When NiLi$_{2}$O$_{2}$ [P$\bar{3}$m1, no. 164] (ferromagnetic alignment) is calculated with PBEsol+U, the atomic volume is 8 Å^3/atom. Measurements on NiLi2O2 (Immm) find a volume of 9.39 Å³/atom (diffraction).
We ran PBEsol on TaVAu4Ni2 [C222] and found that its ΔH$_{f}$ is 0.0 eV per atom.
We ran HSE06 on VTl$_{2}$SCl$_{5}$ [I4mm, no. 107] and found that its CBM effective mass is 1.91 m_0.
We ran r2SCAN on In$_{2}$Sc$_{2}$Y$_{3}$N$_{7}$ [I4/mmm, no. 139] and found that its computed bandgap energy is 0.8 eV.
We ran BEEF-vdW on Pt$_{6}$ZnMg [Fm$\bar{3}$m, no. 225] (-2.4% (111) biaxial strain) and found that its density of states within about 0.2 eV of the Fermi energy is 0.933 states/eV per atom, its E$_{strain}$ is 20.15 meV atom⁻¹ and its mean biaxial stress (tension positive) is -9.218 GPa.
We ran PBEsol on YInSe$_{2}$ [Cmme, no. 67] and found that its ΔH$_{f}$ is -1.1 eV per atom.
When luzonite (Cu$_{3}$AsS$_{4}$) is calculated with r2SCAN, the ΔH$_{f}$ is -0.3 eV per atom. As measured, Cu3AsS4 (Pmn21) has a formation enthalpy of -172.2 kJ/mol (powder, 298 K, EMF).
We ran PBEsol on RuYPO [P4/nmm, no. 129] (+1% (001) biaxial strain) and found that its atomic volume is 15 Å^3/atom.
When Pt$_{2}$PdRh$_{21}$ [Immm, no. 71] is calculated with PBEsol, the density of states within about 0.4 eV of the Fermi energy is 1.446 states/eV per atom.
When SSb4SeTe4 [Pm] is calculated with HSE06+D3, the CBM effective mass is 0.24 m_0.
We ran PBEsol on Ga8As7Sb [R3] and found that its reflectance R at λ = 589 nm is 51.96 %, its real refractive index (589 nm) is 5.021, its k at 589 nm is 2.357, its real refractive index (193 nm) is 0.924 and its k at 193 nm is 2.585.
We ran r2SCAN on Al4NSb3 [Cm] and found that its density of states within about 0.2 eV of the Fermi energy is 0.103 states/eV per atom.
When Na$_{3}$AlF$_{6}$ (trisodium hexafluoroaluminate) [I4/mmm, no. 139] is calculated with HSE06, the CBM effective mass is 0.63 m_0.
We ran r2SCAN on NbTiSi$_{4}$ [F222, no. 22] (under uniaxial strain of -3.6% in the [010] direction) and found that its computed bandgap energy is 0.0 eV.
When MgTiNi4 [F-43m] is calculated with r2SCAN, the density of states within about 0.2 eV of the Fermi energy is 0.680 states/eV per atom, the G$_{VRH}$ is 81.93 GPa, the modulus of elasticity (Hill average) is 212.2 GPa, the single-crystal elastic constant C11 is 253.4 GPa, the single-crystal elastic constant C12 is 131.9 GPa and the single-crystal elastic constant C44 is 100.1 GPa.
When Sr2Ca2Sb2Te [I4/mmm] is calculated with rSCAN (remark: doubtful), the CBM effective mass is 0.13 m_0.
When SnPbMgTe$_{3}$ [P3m1, no. 156] (under uniaxial strain of -1.5% in the [0001] direction) is calculated with PET-OMat-S (machine-learned potential), the E$_{strain}$ is 0.970 meV atom⁻¹ and the σ (uniaxial, tension positive) is -0.645 GPa.
We ran rVV10 on C$_{4}$H$_{8}$Cl$_{2}$N$_{8}$Zn [P2$_{1}$/c, no. 14] (pressurized to 1.5 GPa) and found that its CBM effective mass is 2.45 m_0.
We ran MACE-MPA-0 (machine-learned potential) on Nb$_{2}$BaAg$_{2}$O$_{7}$ [I4/mmm, no. 139] (remark: without LO-TO splitting) and found that its highest Γ-point phonon frequency is 694 cm⁻¹.
When MoPt3 [Pm-3m] (+1.5% biaxial strain in the (001) plane) is calculated with HSE06, the density of states within about 0.2 eV of the Fermi energy is 0.533 states/eV per atom, the spin polarization near E$_{F}$ is 74.07 %, the largest local spin magnetic moment μ$_{spin}$ is 1.923 μ_B, the E$_{strain}$ is 6.221 meV atom⁻¹ and the mean biaxial stress (tension positive) is 4.266 GPa.
When ZnNi$_{2}$Ti [P4/mmm, no. 123] is calculated with HSE06, the density of states within about 0.2 eV of the Fermi energy is 0.528 states/eV per atom, the average band velocity magnitude at E$_{F}$ is 4.729 10⁵ m/s, the G$_{VRH}$ is 47.10 GPa, the modulus of elasticity (Hill average) is 128.2 GPa, the single-crystal elastic constant C11 is 195.5 GPa and the single-crystal elastic constant C12 is 148.4 GPa.
We ran SevenNet-0 (machine-learned potential) on In2SnS [P1] and found that its polycrystalline transverse sound velocity is 1.044 km s⁻¹ and its elastic Debye temperature θ$_{D}$ is 109.7 K.
When C$_{8}$H$_{10}$ [Pbca, no. 61] (-3% (100) biaxial strain) is calculated with r2SCAN+D3(BJ) (remark: without LO-TO splitting), the highest Γ-point phonon frequency is 3424 cm⁻¹.
When HgSe (mercuric selenide) [P3$_{2}$21, no. 154] (under uniaxial strain of +0.8% in the [1$\bar{1}$00] direction) is calculated with r2SCAN, the atomic volume is 28 Å^3/atom. In the lab, unstrained HgSe (F-43m) shows a volume of 28.07 Å³/atom (diffraction).